DFT results

| Crystal | Space group | Case | Method | Volume [Å3/atom] | measured |
|---|---|---|---|---|---|
| orthorhombic silver tellurate | Fddd | - | DFT-PBE | 17 | - |
| tetragonal CaBi<sub>2</sub>HgO<sub>4</sub> | P4/mmm | - | r²SCAN+rVV10 | 18 | - |
| tetragonal MnFeNi<sub>6</sub> | P4/mmm | - | DFT-r2SCAN | 11 | - |
| monoclinic NiV<sub>3</sub>S<sub>6</sub> | C2/m | - | DFT-r2SCAN | 17 | - |
| W2Te3Se | P-1 | - | r²SCAN+rVV10 | 25 | - |
| monoclinic RbCr<sub>3</sub>O<sub>8</sub> | C2/m | - | r²SCAN+U | 16 | - |
| monoclinic Sr<sub>2</sub>GaPaO<sub>6</sub> | P2<sub>1</sub>/c | - | DFT-r2SCAN | 14 | - |
| hexagonal Ti<sub>3</sub>Al<sub>4</sub> | P-6m2 | - | DFT-r2SCAN | 16 | - |
| double perovskite cesium sodium yttrium fluoride | - | - | DFT-HSE06 | 19 | - |
| tetragonal KNaRh<sub>4</sub>As<sub>4</sub> | P4/mmm | - | DFT-r2SCAN | 20 | - |
| monoclinic CuCo<sub>2</sub>FeS<sub>4</sub> | C2 | - | r²SCANh | 18 | - |
| orthorhombic CaCrRhO<sub>4</sub> | Imma | - | r²SCAN+U | 12 | - |
| cubic Cs<sub>2</sub>AgTcCl<sub>6</sub> | Fm-3m | - | r²SCAN+rVV10 | 27 | - |
| rhombohedral iron(III) chloride | R-3c | - | r²SCAN+U | 22 | FeCl3 (R-3): volume = 23.12 Å³/atom (diffraction) |
| tetragonal BaSrH<sub>2</sub>Cl<sub>2</sub> | P4/nmm | - | DFT-HSE06 | 22 | - |
| orthorhombic dichromium nitride | Pnnm | NSP calculation | DFT-PBE | 10 | Cr2N (P-31m): volume = 9.97 Å³/atom (diffraction) |